DFT results

According to GGA-PBEsol, Cd4HgSeTe4 (space group Cm) has a volume of 32.8 Å³ per atom. At the r²SCAN level, Ta4MoWCo10 (space group Fmmm) shows a volume of 12.5 Å³ per atom. According to r²SCAN, Sr3In2Sn2 (space group Immm) has a volume of 34.2 Å³ per atom. According to GGA-PBEsol, RuCoNi (space group Pmm2) has a volume of 11.5 Å³ per atom. According to GGA-PBEsol, Ti2PbN (space group R-3m) has a volume of 15.0 Å³ per atom. At the GGA-PBEsol level, Sn3Se2S2 (space group P-1) shows a volume of 26.1 Å³ per atom. According to rev-vdW-DF2, Ga2S2Se (space group C2/m) has a volume of 19.9 Å³ per atom. In experiments on TlF (Pma2), the volume is 20.52 Å³/atom (diffraction). According to GGA-PBEsol, TlF (space group Pmmn) (remark: doubtful: it relaxed to a cell whose proportions differ from the given one's by over 8%) has a volume of 22.4 Å³ per atom.